CdSn7O8 (#99), Sb replacing Sn (Sb_Sn) (site 1 of 7), 1 in 14 by HSE06+D3(BJ) => substitution energy 1.13 eV
GaAl3N2P2(11-20) surface (#156), 7.0 Å film by r²SCAN+rVV10 => E_surf 0.70 J/m2
Zr4CuP (#124), S replacing P (S_P), 1 in 4 by r²SCAN+SOC => D(E) averaged from about 0.4 eV below to about 0.4 eV above EF 0.811 states/eV per atom
MgHgS2(100) surface (#33), 7.1 Å film by HSE06 => VBM depth below vacuum 6.70 eV
CaScCu2Ge2 (P-3m1), neutral Sc vacancy, 24-atom cell by r²SCAN => D(E) averaged from about 0.4 eV below to about 0.4 eV above EF 0.339 states/eV per atom
K3CuC4N4 (#161), As replacing C (As_C) (2-fold site), 1 in 8 by r²SCAN50 => M_tot per cell 1 μ_B, largest local magnetic moment (spin contribution) 0.562 μ_B
trirutile MgTa2O6, Ge replacing O (Ge_O) (site 1 of 2), 1 in 24 by DSH => calculated width of the largest electronic gap close to EF 2.808 eV, calculated HOMO-LUMO gap 1.990 eV; vs measured: MgTa2O6 (P42/mnm): optical gap 4.28 eV (at an unstated temperature, from the absorption edge in transmission, on a single crystal)
HgAs2(10-11) surface (#164), 8.4 Å film by LDA (remark: doubtful) => electron work function 4.71 eV